Relaxed structures from a DFT study of Ag on Y's site in Y3Al5O12 (Ia-3d)

They can include metastable forms and reference structures, such as a clean host or a free molecule. Learned potentials proposed many of the starting structures, and made any amorphous part.

A periodic cell (AgAl20O48Y11, charge +4), relaxed in HSE06 with forces of up to 0.14 eV/Å left:
80
Lattice="6.0052 6.0052 -6.0052 6.0052 6.0052 6.0052 6.0052 -6.0052 -6.0052" pbc="T T T"
O 11.501 0.681 -10.345
Al 9.012 -2.966 -8.965
Al 10.471 0.008 -9.007
Al 9.008 2.974 -9.004
O 13.163 2.374 -8.611
O 9.364 1.205 -8.395
Al 11.902 3.008 -7.477
O 8.405 3.344 -7.222
O 7.772 -0.395 -6.609
O 6.616 -4.208 -6.383
O 11.339 1.786 -6.353
O 12.605 4.188 -6.381
Al 8.984 -1.535 -6.006
Al 11.917 -0.008 -6.009
Y 8.969 1.488 -6.02
Al 8.956 4.481 -5.972
Y 14.971 4.519 -6.049
Al 11.98 5.966 -5.995
O 6.585 1.769 -5.689
O 7.709 5.622 -5.522
O 10.21 -0.39 -5.426
O 13.784 6.353 -5.406
O 8.398 -2.676 -4.777
O 14.503 2.682 -4.763
Al 5.625 2.825 -4.762
O 9.512 3.35 -4.711
Y 6.027 -2.914 -4.558
Y 12.077 2.999 -4.528
O 12.477 0.59 -4.307
O 6.35 -0.62 -4.228
O 11.605 5.367 -4.22
O 8.607 1.197 -3.599
O 15.406 4.788 -3.592
O 9.199 7.136 -3.52
O 13.234 8.404 -3.414
O 4.908 2.439 -3.293
Y 10.505 -0.089 -3.057
Al 9.02 -2.968 -3.006
Al 7.478 -0.027 -3.007
Al 9.22 2.785 -2.974
Al 10.507 6.022 -3.04
Y 13.505 5.992 -3.013
Y 4.504 -0.07 -2.947
O 8.079 4.603 -2.775
Ag 7.473 6.44 -2.766
O 4.786 -2.402 -2.676
O 10.904 2.287 -2.673
O 13.237 3.619 -2.65
O 8.629 -1.233 -2.422
O 2.672 1.212 -2.42
O 9.435 4.681 -2.298
O 5.806 5.579 -1.922
O 6.365 0.581 -1.774
O 11.61 6.603 -1.823
Y 12.075 9.008 -1.589
Al 12.049 2.992 -1.517
Y 6.041 2.87 -1.433
O 8.423 2.592 -1.269
O 3.649 3.375 -1.21
O 9.583 8.619 -1.241
O 4.192 -0.41 -0.583
O 10.227 0.349 -0.63
O 11.351 4.207 -0.425
O 7.723 6.448 -0.38
Y 2.932 1.456 -0.048
Al 9.004 1.462 -0.015
Al 11.996 5.97 -0.041
Al 9.065 7.559 0.043
Y 8.986 4.448 0.107
O 6.575 4.201 0.304
O 11.354 10.214 0.295
O 5.367 1.758 0.381
O 10.225 6.386 0.612
O 9.633 2.586 1.198
Al 6 2.989 1.476
O 8.65 4.763 2.373
O 4.775 3.556 2.611
Al 7.551 5.999 2.979
O 6.351 5.388 4.112
Al 6.029 5.988 5.868

A periodic cell (AgAl20O48Y11, charge +3, net moment 1 μB), relaxed in HSE06 with forces of up to 0.16 eV/Å left:
80
Lattice="6.0052 6.0052 -6.0052 6.0052 6.0052 6.0052 6.0052 -6.0052 -6.0052" pbc="T T T"
O 11.721 0.64 -10.249
Al 10.566 0.025 -9.058
O 13.212 2.448 -8.572
O 9.418 1.201 -8.429
Al 11.915 3.019 -7.458
O 8.451 3.316 -7.224
O 7.796 -0.373 -6.612
O 6.684 -4.3 -6.358
O 11.414 1.751 -6.37
O 12.548 4.219 -6.349
Al 9.001 -1.501 -5.988
Y 9.004 1.461 -6.022
Al 9.1 4.357 -5.978
Y 14.951 4.519 -6.045
Al 11.967 5.998 -5.963
Al 11.999 0.009 -5.945
O 6.573 1.802 -5.687
O 10.231 -0.375 -5.414
O 13.757 6.379 -5.412
O 7.663 5.012 -5.081
O 8.412 -2.663 -4.781
O 14.475 2.663 -4.788
O 9.756 3.279 -4.773
Al 5.909 3.05 -4.655
Y 6 -2.998 -4.524
Y 12.074 2.972 -4.489
O 6.38 -0.598 -4.22
O 12.401 0.595 -4.199
O 11.595 5.412 -4.196
O 7.305 4.04 -4.033
O 8.61 1.267 -3.581
O 15.428 4.813 -3.597
O 9.161 7.127 -3.532
O 13.226 8.4 -3.381
O 4.922 2.481 -3.346
Al 9.022 -2.944 -2.995
Y 4.509 -0.031 -3.034
Al 7.48 0.031 -2.994
Y 10.512 0.006 -2.992
Al 3.049 3.046 -3.011
Al 9.171 2.979 -3.006
Al 10.453 5.957 -2.975
Y 13.511 6.007 -3.005
O 4.795 -2.389 -2.662
Ag 7.497 6.312 -2.692
O 10.86 2.373 -2.594
O 13.27 3.601 -2.629
O 8.616 -1.199 -2.413
O 2.693 1.239 -2.416
O 9.3 4.765 -2.359
O 5.846 5.477 -1.874
O 6.32 0.593 -1.763
O 11.604 6.589 -1.799
Y 12.02 8.988 -1.551
Al 12.089 2.971 -1.482
Y 6.014 2.921 -1.442
O 8.335 2.653 -1.298
O 9.598 8.635 -1.258
O 3.653 3.385 -1.195
O 10.169 0.411 -0.632
O 4.096 -0.345 -0.532
O 7.8 6.438 -0.531
O 11.429 4.174 -0.369
Y 2.993 1.55 -0.077
Al 11.867 -0.016 -0.026
Al 8.938 1.519 -0.034
Y 9.016 4.484 0.006
Al 12.017 5.995 -0.011
Al 9.095 7.554 0.017
O 6.604 4.226 0.342
O 11.241 10.235 0.255
O 5.353 1.806 0.388
O 10.226 6.352 0.611
O 9.596 2.633 1.17
Al 6.014 3.021 1.502
O 8.642 4.79 2.399
O 4.777 3.591 2.625
Al 9.006 2.987 2.985
Al 7.537 6.014 3.028
O 6.408 5.421 4.259

A periodic cell (AgAl20O48Y11, charge +2, net moment 2 μB), relaxed in HSE06 with forces of up to 0.10 eV/Å left:
80
Lattice="6.0052 6.0052 -6.0052 6.0052 6.0052 6.0052 6.0052 -6.0052 -6.0052" pbc="T T T"
O 11.713 0.617 -10.221
Al 10.53 -0.005 -9.034
Al 9.019 2.973 -9.017
O 13.23 2.445 -8.586
O 9.4 1.192 -8.417
Al 11.944 3.017 -7.459
O 8.441 3.316 -7.242
O 7.786 -0.373 -6.61
O 6.584 -4.21 -6.376
O 12.594 4.216 -6.359
O 11.401 1.777 -6.348
Al 9.111 4.427 -6.078
Al 9.001 -1.506 -6.002
Al 11.999 0.002 -5.954
Y 8.998 1.466 -6.01
Y 14.996 4.49 -6.013
O 7.726 5.54 -5.695
O 6.608 1.799 -5.64
O 10.225 -0.383 -5.399
O 13.798 6.366 -5.406
O 8.415 -2.664 -4.788
O 14.419 2.641 -4.796
O 9.616 3.364 -4.793
Y 6.008 -2.968 -4.535
Al 6.019 3.036 -4.51
Y 12.023 3.007 -4.489
O 6.372 -0.625 -4.23
O 12.372 0.591 -4.181
O 11.634 5.417 -4.221
O 8.654 1.172 -3.614
O 15.401 4.799 -3.625
O 9.228 7.117 -3.614
O 4.816 2.418 -3.368
O 7.266 3.602 -3.383
O 13.232 8.397 -3.38
Y 4.519 0.027 -3.023
Al 7.5 -0.026 -3.011
Y 10.498 -0.013 -3.011
Al 8.972 2.93 -3.035
Al 3.024 3.019 -3.013
Y 13.526 6.001 -3.009
Al 10.522 6.061 -3.038
O 4.806 -2.404 -2.65
Ag 7.376 6.274 -2.749
O 10.775 2.426 -2.641
O 13.228 3.611 -2.644
O 8.631 -1.243 -2.408
O 2.656 1.228 -2.397
O 9.489 4.74 -2.332
O 6.382 0.605 -1.801
O 5.669 5.429 -1.788
O 11.635 6.632 -1.808
Y 6.046 2.99 -1.518
Al 12.008 3.012 -1.516
Y 12.03 8.987 -1.495
O 8.401 2.652 -1.214
O 3.621 3.387 -1.217
O 9.619 8.623 -1.236
O 4.22 -0.354 -0.615
O 10.2 0.369 -0.62
O 7.794 6.383 -0.554
O 11.372 4.226 -0.398
Y 3.002 1.529 -0.067
Al 6.012 0.01 -0.004
Al 11.915 0.017 -0.016
Al 8.989 1.504 -0.009
Al 12.003 6.016 -0.01
Al 9.044 7.521 0.008
Y 8.975 4.493 0.09
O 5.378 1.789 0.369
O 6.611 4.221 0.365
O 11.378 10.233 0.356
O 10.22 6.363 0.611
O 9.633 2.613 1.211
Al 6.017 2.994 1.491
O 8.654 4.789 2.405
O 4.801 3.577 2.638
Al 3.04 3.01 2.998
Al 7.539 6.016 3.008
O 6.427 5.403 4.253

A periodic cell (AgAl20O48Y11, charge +1, net moment 3 μB), relaxed in HSE06:
80
Lattice="6.0052 6.0052 -6.0052 6.0052 6.0052 6.0052 6.0052 -6.0052 -6.0052" pbc="T T T"
O 11.561 0.67 -10.257
Al 9.023 2.998 -8.992
Al 10.51 -0.028 -8.949
O 13.228 2.456 -8.641
O 9.386 1.198 -8.385
Al 11.988 3.012 -7.495
O 8.407 3.371 -7.209
O 7.793 -0.374 -6.614
O 6.605 -4.208 -6.368
O 11.407 1.783 -6.376
O 12.605 4.217 -6.365
Al 9.011 -1.505 -6.019
Al 11.995 0.002 -6.004
Y 8.995 1.499 -6.004
Al 8.996 4.503 -5.976
Y 15.021 4.506 -5.997
Al 12.001 6.004 -6.001
O 6.6 1.777 -5.668
O 10.233 -0.372 -5.436
O 7.761 5.652 -5.413
O 13.806 6.362 -5.396
O 8.418 -2.631 -4.791
O 14.42 2.643 -4.797
O 9.613 3.362 -4.785
Y 6.046 -2.924 -4.519
Al 6.005 2.985 -4.515
Y 12.004 3.01 -4.505
O 6.374 -0.602 -4.223
O 12.393 0.598 -4.237
O 11.633 5.394 -4.209
O 8.671 1.168 -3.626
O 15.398 4.797 -3.598
O 9.358 7.213 -3.594
O 4.781 2.385 -3.381
O 7.228 3.448 -3.374
O 13.239 8.408 -3.379
Al 9.014 -2.967 -2.993
Y 4.508 0.01 -2.992
Al 7.507 -0.002 -3.003
Y 10.515 -0.012 -3.03
Al 3.011 2.998 -3.004
Al 8.97 2.956 -3.024
Al 10.508 5.995 -3.005
Y 13.512 5.999 -3.007
Ag 7.624 6.182 -2.788
O 4.8 -2.391 -2.645
O 10.784 2.413 -2.642
O 13.224 3.602 -2.645
O 8.652 -1.203 -2.387
O 2.633 1.208 -2.398
O 9.351 4.801 -2.364
O 6.374 0.597 -1.788
O 5.737 5.415 -1.833
O 11.639 6.607 -1.809
Y 6.046 2.987 -1.531
Al 12.008 2.999 -1.51
Y 12.02 8.997 -1.513
O 8.427 2.624 -1.194
O 3.621 3.376 -1.224
O 9.626 8.65 -1.223
O 4.195 -0.363 -0.592
O 10.25 0.358 -0.565
O 7.8 6.41 -0.58
O 11.396 4.223 -0.387
Y 2.982 1.501 -0.018
Al 9.02 1.488 0.013
Y 9.007 4.477 0.03
Al 12.009 6.01 -0.018
Al 9.066 7.539 0.011
O 5.395 1.783 0.372
O 6.619 4.223 0.351
O 11.421 10.219 0.355
O 10.216 6.355 0.599
O 9.65 2.609 1.227
Al 6.016 3.001 1.487
O 8.655 4.783 2.385
O 4.795 3.595 2.624
Al 7.522 5.999 2.982
O 6.377 5.396 4.182
Al 6.042 5.975 5.94

A periodic cell (AgAl20O48Y11, net moment 2 μB), relaxed in HSE06 with forces of up to 0.12 eV/Å left:
80
Lattice="6.0052 6.0052 -6.0052 6.0052 6.0052 6.0052 6.0052 -6.0052 -6.0052" pbc="T T T"
O 11.7 0.609 -10.213
Al 10.568 -0.011 -8.976
Al 9.021 2.999 -9.01
O 13.23 2.544 -8.64
O 9.404 1.205 -8.406
Al 12.009 3.021 -7.499
O 8.411 3.359 -7.218
O 7.8 -0.363 -6.622
O 6.611 -4.22 -6.374
O 11.405 1.799 -6.373
O 12.603 4.23 -6.348
Al 9.018 -1.493 -6.016
Y 9.02 1.49 -6.013
Al 9.048 4.472 -6.015
Y 15.008 4.513 -5.998
O 6.598 1.776 -5.671
O 10.234 -0.366 -5.413
O 7.787 5.608 -5.438
O 13.797 6.38 -5.397
O 8.418 -2.631 -4.807
O 14.416 2.662 -4.788
O 9.624 3.358 -4.793
Y 6.034 -2.991 -4.486
Al 5.985 2.967 -4.52
Y 12.016 2.998 -4.501
O 6.382 -0.602 -4.217
O 12.358 0.616 -4.192
O 11.63 5.405 -4.206
O 8.668 1.184 -3.623
O 15.404 4.812 -3.602
O 9.342 7.199 -3.649
O 4.776 2.392 -3.371
O 7.221 3.456 -3.395
O 13.223 8.397 -3.361
Ag 7.562 5.906 -3.243
Al 8.962 -2.958 -2.976
Y 4.507 0.003 -3.016
Al 7.508 0.005 -3
Y 10.514 0.007 -3.013
Al 8.983 2.975 -3.016
Al 15.019 3.016 -3.011
Al 10.489 5.981 -2.996
Y 13.526 6.011 -3.007
O 4.785 -2.384 -2.63
O 10.787 2.423 -2.632
O 13.225 3.611 -2.635
O 8.667 -1.177 -2.379
O 2.633 1.214 -2.398
O 9.308 4.808 -2.415
O 6.368 0.6 -1.791
O 5.672 5.355 -1.781
O 11.623 6.6 -1.805
Y 6.026 3.033 -1.513
Al 12.01 3.007 -1.498
Y 12.001 8.994 -1.507
O 8.412 2.64 -1.206
O 3.603 3.372 -1.222
O 9.611 8.645 -1.209
O 4.201 -0.355 -0.603
O 10.226 0.374 -0.578
O 7.794 6.381 -0.484
O 11.402 4.221 -0.373
Al 5.999 0.008 0.003
Al 11.988 -0.003 -0.015
Y 2.993 1.527 -0.047
Al 9.008 1.513 0.012
Y 8.971 4.528 0.007
Al 6.034 6.011 -0.025
Al 12.004 6.001 -0.008
Al 9.011 7.515 0.013
O 5.378 1.785 0.37
O 6.613 4.199 0.385
O 11.408 10.216 0.365
O 10.231 6.376 0.61
O 9.623 2.637 1.222
Al 6.002 2.987 1.502
O 8.639 4.794 2.403
O 4.77 3.561 2.636
Al 7.507 6.008 2.998
O 6.378 5.396 4.221

A periodic cell (AgAl20O48Y11, charge +3, net moment 1 μB), relaxed in DD-RSH-CAM with forces of up to 0.12 eV/Å left:
80
Lattice="6.0052 6.0052 -6.0052 6.0052 6.0052 6.0052 6.0052 -6.0052 -6.0052" pbc="T T T"
O 11.654 0.649 -10.297
Al 10.573 0.036 -9.068
Al 9.055 -2.948 -9.021
O 13.219 2.47 -8.56
O 9.413 1.207 -8.44
Al 11.89 3.017 -7.444
O 8.467 3.317 -7.204
O 7.796 -0.376 -6.587
O 6.675 -4.29 -6.371
O 11.411 1.75 -6.364
O 12.529 4.212 -6.349
Al 8.995 -1.508 -5.983
Y 8.995 1.454 -6.018
Al 9.101 4.35 -5.95
Y 14.954 4.53 -6.044
Al 11.966 5.997 -5.961
Al 11.968 -0.002 -5.95
O 6.545 1.805 -5.692
O 10.221 -0.382 -5.42
O 13.758 6.381 -5.43
O 7.694 4.974 -5.006
O 8.427 -2.677 -4.777
O 14.494 2.672 -4.796
O 9.761 3.26 -4.769
Al 5.908 3.059 -4.659
Y 5.972 -3.033 -4.54
Y 12.073 2.966 -4.484
O 6.37 -0.579 -4.221
O 12.396 0.574 -4.202
O 11.618 5.421 -4.197
O 7.331 3.972 -4.023
O 8.611 1.26 -3.564
O 15.423 4.82 -3.582
O 9.221 7.134 -3.528
O 4.921 2.502 -3.351
O 13.226 8.421 -3.376
Al 9.056 -2.93 -3.003
Y 4.505 -0.029 -3.038
Al 7.474 0.027 -2.998
Y 10.509 0.014 -2.999
Al 9.177 2.979 -3.008
Al 10.487 5.943 -2.973
Y 13.526 6.008 -3.003
Al 15.009 8.993 -3.014
O 4.801 -2.41 -2.667
Ag 7.552 6.291 -2.704
O 10.863 2.379 -2.599
O 13.268 3.589 -2.633
O 8.612 -1.206 -2.434
O 2.693 1.24 -2.433
O 9.339 4.761 -2.373
O 5.826 5.49 -1.861
O 6.315 0.577 -1.767
O 11.621 6.572 -1.797
Al 12.086 2.976 -1.489
Y 12.031 9 -1.544
Y 6.008 2.93 -1.445
O 8.338 2.663 -1.298
O 9.595 8.644 -1.259
O 3.634 3.385 -1.196
O 10.14 0.41 -0.66
O 4.084 -0.348 -0.503
O 7.787 6.457 -0.489
O 11.444 4.166 -0.362
Y 2.991 1.559 -0.102
Al 11.816 0.013 -0.027
Al 8.929 1.523 -0.043
Y 9.019 4.48 0.001
Al 12.016 5.995 -0.012
Al 9.115 7.571 0.018
O 6.591 4.225 0.341
O 11.257 10.247 0.253
O 5.37 1.808 0.38
O 10.213 6.348 0.591
O 9.561 2.647 1.157
Al 6.019 3.017 1.498
O 8.642 4.79 2.425
O 4.791 3.579 2.624
Al 7.535 6.014 3.029
O 6.401 5.447 4.265

A periodic cell (AgAl20O48Y11, charge +2, net moment 4 μB), relaxed in DD-RSH-CAM with forces of up to 0.11 eV/Å left:
80
Lattice="6.0052 6.0052 -6.0052 6.0052 6.0052 6.0052 6.0052 -6.0052 -6.0052" pbc="T T T"
O 11.722 0.607 -10.218
Al 10.526 0.001 -9.047
O 13.232 2.521 -8.571
O 9.394 1.194 -8.441
Al 11.912 3.039 -7.441
O 8.464 3.325 -7.24
O 7.789 -0.377 -6.601
O 6.58 -4.218 -6.373
O 11.409 1.782 -6.351
O 12.572 4.218 -6.347
Al 9.138 4.413 -6.069
Al 9.003 -1.508 -6.006
Al 11.998 0.002 -5.955
Y 8.988 1.461 -6.011
Y 14.996 4.492 -6.007
O 6.595 1.797 -5.652
O 7.747 5.534 -5.677
O 10.221 -0.38 -5.414
O 13.797 6.363 -5.419
O 8.429 -2.658 -4.787
O 14.436 2.638 -4.803
O 9.613 3.346 -4.792
Y 5.993 -2.969 -4.552
Al 6.02 3.02 -4.51
Y 12.028 2.997 -4.483
O 6.367 -0.613 -4.23
O 12.374 0.581 -4.194
O 11.629 5.441 -4.217
O 8.661 1.154 -3.603
O 15.395 4.798 -3.608
O 9.227 7.143 -3.592
O 4.813 2.423 -3.367
O 7.267 3.536 -3.383
O 13.235 8.418 -3.376
Y 4.516 0.035 -3.028
Al 7.498 -0.032 -3.013
Y 10.513 -0.02 -3.012
Al 8.969 2.898 -3.035
Al 3.021 3.013 -3.014
Y 13.521 6.001 -3.011
Al 10.518 6.091 -3.046
Al 15.021 8.981 -3.015
O 4.802 -2.414 -2.653
Ag 7.336 6.304 -2.71
O 10.78 2.428 -2.639
O 13.223 3.589 -2.646
O 8.632 -1.25 -2.426
O 2.651 1.219 -2.404
O 9.517 4.727 -2.351
O 6.379 0.581 -1.801
O 5.647 5.451 -1.785
O 11.634 6.621 -1.81
Y 6.061 2.989 -1.526
Al 12.01 3 -1.512
Y 12.036 8.999 -1.496
O 8.417 2.646 -1.208
O 3.604 3.38 -1.215
O 9.611 8.63 -1.238
O 4.219 -0.354 -0.593
O 10.192 0.365 -0.601
O 7.796 6.388 -0.568
O 11.393 4.216 -0.395
Y 3.021 1.543 -0.051
Al 6.014 0.017 0.001
Al 11.904 0.017 -0.024
Al 8.987 1.501 -0.004
Al 12.003 6.01 -0.012
Al 9.044 7.52 -0.003
Y 8.963 4.49 0.092
O 5.401 1.797 0.365
O 6.603 4.222 0.358
O 11.399 10.229 0.362
O 10.214 6.356 0.587
O 9.615 2.621 1.207
Al 6.028 2.999 1.489
O 8.653 4.797 2.413
O 4.813 3.567 2.632
Al 3.077 3.019 2.987
Al 7.525 6.013 3.012
O 6.4 5.423 4.241

A periodic cell (AgAl20O48Y11, charge +1, net moment 3 μB), relaxed in DD-RSH-CAM with forces of up to 0.17 eV/Å left:
80
Lattice="6.0052 6.0052 -6.0052 6.0052 6.0052 6.0052 6.0052 -6.0052 -6.0052" pbc="T T T"
O 11.501 0.666 -10.276
Al 9.015 2.999 -8.994
Al 14.994 3.013 -8.988
Al 10.484 -0.032 -8.934
O 13.204 2.512 -8.649
O 9.377 1.198 -8.391
Al 11.987 3.032 -7.5
O 8.42 3.358 -7.219
O 7.796 -0.374 -6.593
O 6.581 -4.202 -6.369
O 11.431 1.794 -6.38
O 12.588 4.223 -6.355
Al 9.016 -1.511 -6.02
Y 9.007 1.496 -6.021
Al 8.991 4.501 -5.999
Y 15.019 4.505 -6.007
O 6.601 1.788 -5.652
O 10.242 -0.373 -5.461
O 7.757 5.649 -5.511
O 13.816 6.363 -5.413
O 8.436 -2.642 -4.798
O 14.441 2.65 -4.791
O 9.585 3.358 -4.789
Y 6.057 -2.905 -4.512
Al 6.03 3.003 -4.505
Y 12.011 3.005 -4.508
O 6.374 -0.598 -4.21
O 12.376 0.597 -4.225
O 11.646 5.432 -4.209
O 8.67 1.147 -3.616
O 15.391 4.795 -3.58
O 9.284 7.154 -3.546
O 4.807 2.421 -3.37
O 7.266 3.478 -3.359
O 13.231 8.421 -3.378
Y 4.5 0.015 -2.99
Al 7.512 -0.022 -2.994
Y 10.517 -0.049 -3.05
Al 8.975 2.885 -3.037
Al 3.012 2.999 -3.003
Y 13.522 5.997 -3.01
Al 10.548 6.078 -3.029
Ag 7.527 6.191 -2.792
O 4.786 -2.396 -2.647
O 10.781 2.438 -2.643
O 13.215 3.592 -2.647
O 8.663 -1.211 -2.401
O 2.637 1.208 -2.412
O 9.524 4.741 -2.335
O 5.745 5.451 -1.858
O 6.376 0.586 -1.797
O 11.659 6.622 -1.805
Y 6.049 2.983 -1.519
Al 12.005 3.007 -1.508
Y 12.02 8.994 -1.508
O 8.444 2.634 -1.197
O 3.606 3.372 -1.225
O 9.603 8.643 -1.208
O 4.205 -0.365 -0.58
O 10.252 0.36 -0.561
O 7.821 6.37 -0.522
O 11.402 4.235 -0.392
Al 6.002 0.002 -0.001
Y 2.969 1.488 -0.018
Al 9.024 1.491 0.006
Al 6.024 6.022 0.004
Al 12.012 6.019 -0.004
Al 9.044 7.519 0.019
Y 8.979 4.488 0.092
O 5.412 1.782 0.369
O 6.595 4.213 0.357
O 11.443 10.221 0.358
O 10.229 6.36 0.602
O 9.632 2.605 1.233
Al 6.007 2.994 1.491
O 8.644 4.793 2.396
O 4.779 3.551 2.628
Al 7.516 6.013 2.979
O 6.359 5.394 4.15
Al 6.05 5.968 5.888

A periodic cell (AgAl20O48Y11), relaxed in DD-RSH-CAM:
80
Lattice="6.0052 6.0052 -6.0052 6.0052 6.0052 6.0052 6.0052 -6.0052 -6.0052" pbc="T T T"
O 11.75 0.651 -10.222
Al 10.59 0.028 -9.063
O 13.222 2.569 -8.615
O 9.422 1.191 -8.435
Al 11.99 3.048 -7.488
O 8.436 3.325 -7.236
O 7.806 -0.373 -6.602
O 6.603 -4.194 -6.398
O 11.436 1.8 -6.372
O 12.591 4.232 -6.335
Al 9.027 -1.514 -6.024
Y 9.017 1.492 -6.013
Al 9.02 4.488 -6.044
Y 15.031 4.511 -5.992
Al 6.054 5.988 -6.012
Al 11.997 6.003 -5.995
O 6.588 1.773 -5.684
O 7.804 5.629 -5.615
O 10.262 -0.372 -5.497
O 13.807 6.362 -5.392
O 8.446 -2.653 -4.803
O 14.444 2.674 -4.776
O 9.603 3.369 -4.808
Y 6.032 -3.001 -4.505
Al 6.003 2.964 -4.521
Y 12.003 3.017 -4.499
O 6.386 -0.592 -4.211
O 12.354 0.612 -4.178
O 11.598 5.422 -4.193
O 8.687 1.175 -3.624
O 15.437 4.816 -3.586
O 9.155 7.095 -3.534
O 4.787 2.389 -3.375
O 7.219 3.392 -3.38
O 13.223 8.411 -3.376
Al 3.014 -3.008 -3.008
Al 8.967 -2.952 -2.972
Y 4.51 -0.005 -3.008
Al 7.52 0.007 -3.008
Y 10.514 0.025 -2.977
Al 3.027 3.014 -3.005
Al 8.97 2.995 -3.021
Al 10.442 5.95 -2.975
Y 13.518 6.007 -3.002
Ag 7.514 6.196 -2.812
O 4.787 -2.399 -2.644
O 10.788 2.452 -2.638
O 13.227 3.616 -2.647
O 8.674 -1.177 -2.391
O 2.634 1.21 -2.414
O 9.276 4.794 -2.354
O 5.872 5.473 -1.914
O 6.385 0.589 -1.793
O 11.608 6.578 -1.812
Y 6.066 2.95 -1.532
Al 12.011 3.026 -1.507
Y 12.013 9 -1.511
O 8.422 2.611 -1.192
O 3.623 3.376 -1.234
O 9.592 8.642 -1.203
O 4.232 -0.372 -0.615
O 10.24 0.365 -0.553
O 11.419 4.221 -0.363
O 7.807 6.398 -0.43
Y 2.954 1.47 -0.054
Al 9.017 1.496 0.022
Y 8.991 4.504 0.003
Al 6.057 6.036 0.05
Al 12.01 6 -0.005
Al 9.04 7.526 0.047
O 6.578 4.204 0.35
O 5.395 1.769 0.373
O 11.425 10.205 0.366
O 10.237 6.365 0.604
O 9.61 2.64 1.218
Al 5.997 2.984 1.488
O 8.639 4.797 2.411
O 4.762 3.511 2.631
Al 7.504 6 3.009
O 6.337 5.384 4.177
